Within r2SCANh, cubic Sc2O3 (space group Ia-3) is found to have an average volume per atom of 12 A^3/atom. Experiment gives it a volume of 11.96 Å³/atom (diffraction).
Within r2SCAN meta-GGA, Ca3Al2Si3O12 (space group Ia-3d) is found to have an E_form of -3.3 eV per atom. In experiments on it, the formation enthalpy is -6632.9 kJ/mol (grossular, 298 K, assessed for consistency with phase equilibria).
Within revPBE, monoclinic Pb7O4(BO3)Br3 (space group C2/c) (remark: it relaxed far from the starting structure) is found to have an a of 17.499 Å, a lattice parameter b of 9.216 Å, a cell parameter along the c axis of 22.792 Å and a unit cell parameter beta of 99.15 degrees.
chalcopyrite copper aluminum disulfide (space group I-42d) was studied in revTPSS, where its a equals 5.297 Å and its cell parameter along the c axis equals 10.492 Å. Experimentally, it has a = 5.323, c = 10.44 Å (chalcopyrite, 298 K).
hexagonal ThSi2 (thorium disilicide) (space group P6/mmm) was studied in DFT (PBEsol), where its E_form equals -0.7 eV per atom. Experimentally, it has a formation enthalpy of -174.1 kJ/mol (hexagonal, 298 K).
Within HSE06 hybrid DFT, pyrite-type platinum diantimonide (space group Pa-3) is found to have an average volume per atom of 22 A^3/atom. Measurements on it find a volume of 22.28 Å³/atom (diffraction).
Within DFT (PBEsol), orthorhombic cesium samarium cadmium selenide (CsSmCdSe3) (space group Cmcm) is found to have an a of 4.281 Å, a lattice parameter b of 15.812 Å and a cell parameter along the c axis of 11.114 Å. When it is measured, a = 4.3, b = 15.779, c = 11.201 Å (153 K, diffraction, on the paper's own axes).
orthorhombic Ca-Zn compound CaZn2 (space group Imma) was studied in AM05, where its average volume per atom equals 20 A^3/atom.
Nb4AlC3 MAX phase was studied in MS2, where its E_form equals -0.6 eV per atom.
tetragonal FeGa3 (iron trigallide) (space group P4_2/mnm) was studied in r2SCAN+D3, where its average volume per atom equals 15 A^3/atom. Experimentally, it has a volume of 16.12 Å³/atom (diffraction).
chalcopyrite lithium gallium telluride was studied in PBE0, where its E_form equals -0.8 eV per atom.
Within r2SCAN meta-GGA, Si (silicon) is found to have an a of 5.443 Å. In the lab, Si (Fd-3m) shows a = 5.43 Å (298 K).
tetragonal Tl6SI4 (space group P4/mnc) was studied in BLYP (remark: it relaxed far from the starting structure), where its a equals 10.355 Å and its cell parameter along the c axis equals 10.360 Å. Experimentally, it has a = 9.176, c = 9.588 Å (293 K, diffraction).
TlCl (space group Pm-3m) was studied in DFT (PBEsol), where its modulus of elasticity in shear (isotropic) equals 11.7 GPa, its isotropic modulus of elasticity E equals 31.0 GPa, its Poisson's ratio of a randomly oriented polycrystal equals 0.328, its elastic modulus C11 equals 47.7 GPa, its elastic modulus C12 equals 21.3 GPa and its elastic modulus C13 equals 21.3 GPa. When it is measured, the shear modulus is 9.43 GPa (CsCl type, 298 K, Hill average from single-crystal constants, ultrasonic pulse), the Young's modulus is 24 GPa, the Poisson's ratio is 0.33 (CsCl type, 300 K, Hill average from single-crystal constants, ultrasonic pulse), the C11 is 40.3 GPa (cubic, single crystal, 298 K) and the C12 is 15.3 GPa (single crystal).
Within r2SCANh, NaMnF3 (space group Pnma) is found to have a calculated min. direct gap of 4.49 eV.
Within HSEsol, orthorhombic KFeO2 (potassium ferrite) (space group Pbca) is found to have a calculated band gap Eg of 4.7 eV.
AlB2-type zirconium diboride (space group P6/mmm) was studied in revTPSS, where its bulk modulus equals 250 GPa. In experiments on it, the bulk modulus is 218 GPa.
Within r2SCAN+D4, L12 Mn3Ir (space group Pm-3m) is found to have an average volume per atom of 14 A^3/atom.
Within DFT-LDA, O3-LiVO2 is found to have an E_form of -2.6 eV per atom.
sulvanite Cu3NbSe4 (space group P-43m) (on the r2SCAN structure) was studied in r2SCAN with independent particles and HSE06's gap, where absorption reaches 1 per μm (remark: by direct transitions alone, 0.59 eV above the indirect gap), where its calculated optical gap equals 2.79 eV. In experiments on Cu3NbSe4 (P-43m), the band gap is 2.14 eV (powder, optical absorption).
Within PBE+D3, orthorhombic LiFePO4 (lithium iron phosphate) (space group Pnma) (remark: D3 may have made this false; of the electrons alone, at long wavelengths) is found to have a refractive index (RI) of 1.96 and a birefringence Δn of 0.132. In experiments on it, the refractive index is 1.695 (triphylite, at 589 nm, middle principal value) and the size of the birefringence is 0.008 (triphylite).
Within rVV10, orthorhombic zinc monoarsenide is found to have an E_form of -0.1 eV per atom.
trigonal Pd-In compound Pd2In3 (space group P-3m1) was studied in revPBE+D3, where its E_form equals -0.4 eV per atom. In experiments on it, the formation enthalpy is -0.5726 eV/atom (powder, 320 K, liquid-tin solution calorimetry).
Within r2SCAN meta-GGA, cubic USi3 (uranium trisilicide) (space group Pm-3m) is found to have a cohesive energy per atom of 5.19 eV per atom.
Within LAK, orthorhombic platinum monogermanide is found to have an a of 5.876 Å, a lattice parameter b of 3.743 Å and a cell parameter along the c axis of 6.233 Å. Measurements on it find a = 5.75, b = 3.72, c = 6.11 Å (powder, X-ray diffraction, on the paper's own axes).
cubic La-Ti-Al compound LaTi2Al20 (space group Fd-3m) was studied in r2SCAN+D4, where its E_form equals -0.2 eV per atom.
Within r2SCAN+D3, HoVO4 (space group I41/amd) is found to have an a of 7.069 Å and a cell parameter along the c axis of 6.239 Å. Experiment gives it a = 7.121, c = 6.293 Å (diffraction).
thiospinel CuRh2S4 was studied in BEEF-vdW, where its average volume per atom equals 17 A^3/atom. Measurements on it find a volume of 16.76 Å³/atom (diffraction).
Within DFT (PBEsol), wurtzite ZnO (space group P63mc) is found to have an average volume per atom of 12 A^3/atom. Experiment gives ZnO (P63mc) a volume of 11.90 Å³/atom (293 K, diffraction).
Within MS2, In4Te3 (space group Pnnm) is found to have an E_form of -0.2 eV per atom. When In4Te3 (Pnnm) is measured, the formation enthalpy is -235.5 kJ/mol, or -0.3487 eV/atom (powder, 298.15 K, bomb calorimetry of the reaction with Te to InTe).
Within r2SCANh, VCo3 (space group P63/mmc) is found to have a V spin moment of 2.15 μB and a Co spin moment of 1.76 μB.
Within PBE0, gahnite (zinc aluminate) is found to have an elastic modulus C33 of 305 GPa, an elastic modulus C44 of 151 GPa and an elastic modulus C66 of 151 GPa. In the lab, it shows a C44 of 139 GPa (spinel, single crystal, 298 K, Brillouin scattering).